| Formula | Space group | Case | Theory | Remark | Result | measured |
|---|---|---|---|---|---|---|
| idealized high-cristobalite gallium phosphate | - | - | r2SCAN+D3(BJ) | - | atomic volume 18.6 A^3/atom | GaPO4 (P3121): volume 12.60 Å³/atom (173 K, diffraction) |
| InSbS$_4$ | P2/m | -1% axial strain in the [010] direction | MACE-MPA-0+D3(BJ) (machine-learned potential) | doubtful: it relaxed to a cell whose proportions differ from the given one's by over 8% | elastic strain energy 0.672 meV per atom; σ (uniaxial, tension positive) -0.998 GPa | - |